Computed values

Formula	Space group	Theory	V/N [Å³ per atom]	measured
rhombohedral trinickel diselenide	R32	r2SCAN meta-GGA	14.9	volume 15.21 Å³/atom (diffraction)